Task: estimate the vdW-DF-C09 result for lithium calcium germanide (Li2CaGe) (Fm-3m).
Answer: Hill-averaged Poisson ratio 0.175, longitudinal sound velocity vl (polycrystalline) 5.450 km/s, shear sound speed (polycrystalline) 3.421 km/s and Debye temperature from elastic constants 430.3 K

Q: What does r2SCAN give for Rb2LiI3Br6 (C2/m)?
A: The enthalpy of formation is -1.09 eV/atom.

Q: What does r2SCAN give for PdNi2B (Cmcm) (-1% biaxial strain in the (001) plane)?
A: The unit-cell edge length a is 2.936 Å, the length of lattice vector b is 8.236 Å, the lattice parameter c is 6.774 Å, the ρ is 9.514 g cm⁻³, the average distance from each atom to its closest neighbor is 2.082 Å and the minimum distance from Pd to its nearest neighbors is 2.245 Å.

Q: What does r2SCAN-L give for barium silver lead silicide (BaAg2PbSi) (I4mm)?
A: The average DOS within approximately ±0.2 eV of the Fermi level is 0.392 states/eV per atom.

Q: What does LDA+SOC give for lithium nickel oxide (Li3NiO2) (P4_2/mnm)?
A: The average DOS within approximately ±0.4 eV of the Fermi level is 0.475 states/eV per atom, the largest local spin magnetic moment μ_spin is 0.774 Bohr magnetons and the magnitude of the largest atomic orbital magnetic moment is 0.116 Bohr magnetons.

Task: estimate the PBEsol result for magnesium diarsenate (Mg2As2O7) (C2/m) (cell parameters taken from Mg2Ta2O7) (remark: doubtful).
Answer: harmonic mean of the directional hole effective masses 1.685 m0

Task: estimate the r2SCAN result for Rh4Cu2In2BC (I4/mmm) ([110], [001] shear strain component = +2.25%).
Answer: average distance from each atom to its closest neighbor 2.173 Å, minimum distance from Cu to its nearest neighbors 1.976 Å and longest Cu bond length in the first coordination shell 2.041 Å

Q: What does r2SCAN give for intermetallic Fe5CoZn2 (Pbam)?
A: The 589 nm reflectivity is 65.83 %, the optical constant n at 589 nm is 2.441, the extinction coefficient at 589 nm is 4.091, the optical constant n at 193 nm is 1.418 and the extinction coefficient at 193 nm is 1.806.

Q: What does GFN1-xTB (tight binding) give for GeSi5 (C222) (+3% biaxial strain parallel to (001))?
A: The strain energy is 14.94 meV/atom and the average in-plane stress (tensile positive) is 3.415 GPa.

Q: What does DD-RSH-CAM give for HgInTeI (P3m1) ((0001) in-plane biaxial strain of +1.6%, no out-of-plane cell relaxation)?
A: The computed bandgap is 1.50 eV.

Task: estimate the rev-vdW-DF2 result for hafnium tantalum carbide (HfTa3C2) (C2/m).
Answer: volume per atom 14.2 Å^3/atom

Q: What does PBEsol give for intermetallic Fe5PtPdNi3 (Amm2)?
A: The average DOS within approximately ±0.2 eV of the Fermi level is 0.610 states/eV per atom, the spin polarization P close to the Fermi level is -41.27 % and the largest local spin magnetic moment μ_spin is 2.801 Bohr magnetons.

Task: estimate the r2SCAN result for Tb2O2S (I4/mmm).
Answer: harmonic mean of the directional hole effective masses 2.499 m0 and largest local spin magnetic moment μ_spin 5.815 Bohr magnetons
In experiments on Tb2O2S (P-3m1), the ordered moment is 7.2 μB (single crystal, for Tb, 4.2 K, single-crystal neutron diffraction).

Q: What does r2SCAN+D3(BJ) give for C12H16CdN2S8 (C2/m) (+0.8% biaxial strain parallel to (010))?
A: The unit-cell edge length a is 16.81 Å, the length of lattice vector b is 7.788 Å, the lattice parameter c is 9.417 Å, the ρ is 1.739 g cm⁻³, the average distance from each atom to its closest neighbor is 1.313 Å and the minimum distance from N to its nearest neighbors is 1.333 Å.

Q: What does PET-MAD-S 1.6+D3(BJ) (machine-learned potential) give for Hg2Mg5S4Se3 (R3m) (+3% biaxial strain in the (11-20) plane)?
A: The strain energy is 11.01 meV/atom and the average in-plane stress (tensile positive) is 2.437 GPa.

Task: estimate the PBEsol result for BAl3Sb2As2 (Cmm2).
Answer: average DOS within approximately ±0.2 eV of the Fermi level 0.029 states/eV per atom